DFT results

cubic SrTiO3
functional: DFT (PBEsol)
V/N: 12 Å3/atom
lab value: volume = 11.91 Å³/atom (diffraction)

GaAlNSb [Pmm2]
functional: PET-MAD-S 1.6 (machine-learned potential)
V/N: 18 Å3/atom

SnCdO2 [P4mm]
functional: PBE+D3(BJ)
V/N: 17 Å3/atom

HfZrTi2O8 [C222], +3% uniaxial strain along [010]
functional: r2SCAN meta-GGA
V/N: 13 Å3/atom

Li2GaAlO4 [Pc], +2% biaxial strain in the (001) plane
functional: DFT (PBEsol)
V/N: 11 Å3/atom

Cu3PS4 [Pmn21]
functional: DFT (PBEsol)
V/N: 17 Å3/atom
lab value: volume = 17.52 Å³/atom (diffraction)

AgInSTe [I212121], -0.75% uniaxial strain along [010]
functional: PBE+D3
V/N: 29 Å3/atom

cuprite-type Ag2O
functional: optB88-vdW
V/N: 19 Å3/atom
lab value: volume = 17.50 Å³/atom (diffraction)

In5P2As2Sb [Imm2], +1.5% biaxial strain in the (001) plane
functional: PET-OMAD-S+D3(BJ) (machine-learned potential)
V/N: 28 Å3/atom

Ge3Si3N8 [R3], -2.4% biaxial strain in the (10-10) plane
functional: DFT (PBEsol)
V/N: 10 Å3/atom

B2 CoAl, at 6 GPa
functional: AM05
V/N: 11 Å3/atom

Ba2AsTaO6 [P4/mmm]
functional: MACE-MPA-0 (machine-learned potential)
V/N: 15 Å3/atom

SnSi3C2Ge2 [Cm], +1% biaxial strain in the (001) plane
functional: DFT (PBE)
V/N: 17 Å3/atom

LiInO2 [P4/nmm], -1.5% biaxial strain in the (001) plane
functional: DFT-LDA
V/N: 11 Å3/atom

NbMoCN [R3m]
functional: PET-OMat-S (machine-learned potential)
V/N: 11 Å3/atom

GaAlAsSb [P3m1], +0.8% uniaxial strain along [0001]
functional: PET-OMAD-S (machine-learned potential)
V/N: 26 Å3/atom

ordered Si0.5Ge0.5 [R-3m]
functional: GFN1-xTB (tight binding)
V/N: 23 Å3/atom

ordered PtGe0.25Si0.75 [R3m]
functional: PET-OMat-S (machine-learned potential)
V/N: 16 Å3/atom

HfSi5C6 [P3m1]
functional: DFT (PBE)
V/N: 11 Å3/atom

ordered Na0.5Li0.5S [P-6m2]
functional: MACE-MPA-0 (machine-learned potential)
V/N: 20 Å3/atom

CaF2-type NiSi2, +1.2% uniaxial strain along [001]
functional: DFT (PBEsol)
V/N: 13 Å3/atom
lab value: unstrained NiSi2 (Fm-3m): volume = 13.17 Å³/atom (diffraction)

ordered AlSb0.25As0.75 [P-43m]
functional: PET-OMat-S (machine-learned potential)
V/N: 25 Å3/atom

MoTa3O8 [Cm], at 6 GPa
functional: DFT-LDA
V/N: 12 Å3/atom

ordered AuCl0.5Br0.5 [I41md], -3.6% biaxial strain in the (001) plane
functional: DFT (PBE)
V/N: 29 Å3/atom

CoWP [Pnma]
functional: PET-MAD-S 1.6 (machine-learned potential)
V/N: 12 Å3/atom

In2Ga3N3As2 [R3m]
functional: rev-vdW-DF2
V/N: 17 Å3/atom

SrCd3F8 [Pm-3m], at 2 GPa
functional: PET-OMat-S (machine-learned potential)
V/N: 14 Å3/atom

K6IrCrF12 [R-3m]
functional: DFT (PBE)
V/N: 18 Å3/atom

Na4Co2O5 [P21/c]
functional: PBE+U
V/N: 13 Å3/atom

alpha-CaGe2, +2% biaxial strain in the (0001) plane
functional: DFT (PBE)
V/N: 25 Å3/atom

Co2FeTl [Fm-3m]
functional: DFT (PBEsol)
V/N: 13 Å3/atom

CsLaTi2S6 [P-6m2], at 4.5 GPa
functional: PET-OMat-S (machine-learned potential)
V/N: 21 Å3/atom